DFT results

- MgAl2SnP4 in #7: HSE theoretical least direct gap 2.18 eV, theoretical band gap with spin-orbit coupling 2.02 eV
- HgTiTeO6 in P312: HSE theoretical least direct gap 3.74 eV
- Gd2ThSiO4N2 in Cmc21: HSE theoretical least direct gap 4.28 eV, theoretical band gap with spin-orbit coupling 4.23 eV, density 7.92 g/cm³, energy above competing phases 90 meV/atom
- Pb2MoTe2F26 in #2: HSE theoretical least direct gap 4.71 eV
- Li5InAs2Te in #119: r²SCANh theoretical least direct gap 1.78 eV, theoretical band gap with spin-orbit coupling 1.65 eV, density 3.84 g/cm³, energy above competing phases -20 meV/atom
- AgCuSb2Se4 in #11: HSE theoretical least direct gap 1.32 eV
- Ga2Sn2S5 in #33: HSE theoretical least direct gap 2.40 eV, theoretical band gap with spin-orbit coupling 2.27 eV; vs measured: Ga2Sn2S5 (orthorhombic): band gap = 2.02 eV
- Ag2HgSiSe4 in Pmn21: HSE theoretical least direct gap 1.03 eV, theoretical band gap with spin-orbit coupling 1.02 eV
- MoTeO6 in #148: r²SCAN+U theoretical least direct gap 2.55 eV
- Bi12RhTa2ReO28 in #1: HSE theoretical least direct gap 2.07 eV, density 9.10 g/cm³, energy above competing phases 36 meV/atom
- Cs2PbTe2 in #2: HSE theoretical least direct gap 2.07 eV, theoretical band gap with spin-orbit coupling 1.60 eV
- NiTa2O6 in #136: r²SCAN theoretical least direct gap 2.78 eV
- K2BaGaTaN4 in #52: GGA-PBEsol theoretical least direct gap 1.86 eV
- ordered Cd0.5Zn0.5O in #33: HSE theoretical least direct gap 1.61 eV, theoretical band gap with spin-orbit coupling 1.60 eV
- MgHgGeSiAsP3 in #1: r²SCAN theoretical least direct gap 1.45 eV
- inverse spinel CuGa2O4 in #74: HSE theoretical least direct gap 3.19 eV, density 6.20 g/cm³, energy above competing phases 11 meV/atom; vs measured: CuGa2O4 (spinel, Fd-3m): density = 6.17 g/cm³ (X-ray density)
- Lu2HfS5 in #63: HSE theoretical least direct gap 2.93 eV, theoretical band gap with spin-orbit coupling 2.71 eV
- K3Y2(AsO4)3 in #230: HSE theoretical least direct gap 5.51 eV, density 4.00 g/cm³
- Ag3TaO4 in #15: HSE theoretical least direct gap 2.88 eV, theoretical band gap with spin-orbit coupling 2.69 eV
- ordered In0.5Al0.5N in #26: HSE theoretical least direct gap 2.54 eV; vs measured: In0.5Al0.5N (alloy, wurtzite, P63mc): optical gap = 2.56 eV (film, sputtered on sapphire, degenerate n-type 10^20-10^21 cm-3, Burstein-Moss shifted)
- perovskite LaLuO3: HSE theoretical least direct gap 6.34 eV, theoretical band gap with spin-orbit coupling 6.31 eV; vs measured: optical gap = 5.6 eV (perovskite), optical gap = 5.6 eV (at an unstated temperature, on a single crystal)
- Si2S3 in #162: HSE theoretical least direct gap 3.58 eV
- NaZnGa3GeTe4 in #198: HSE theoretical least direct gap 1.38 eV
- Ca2BiBr in #141: r²SCAN theoretical least direct gap 1.43 eV